Computed values

C$_{4}$H$_{8}$N$_{10}$O$_{8}$ (space group P-1, no. 2), +0.8% equibiaxial strain in (010) by HSE06+D3(BJ) (remark: doubtful) => average electron effective mass 4.05 m0
YScSe (space group P4/nmm), +1.6% biaxial strain in the (001) plane by LAK => density of states N(E) averaged over approximately E$_{F}$ ± 0.2 eV 0.744 states/eV per atom
LaOS (space group Cmce, no. 64), -3.6% equibiaxial strain in (010) by SCAN => V/N 19 Å^3/atom [lab value: unstrained LaOS (Cmce): volume = 19.43 Å³/atom (diffraction)]
Ca$_{2}$H$_{2}$O$_{3}$ (space group P-3m1, no. 164) by hybrid DFT (HSE06) => computed E$_{gap}$ 5.7 eV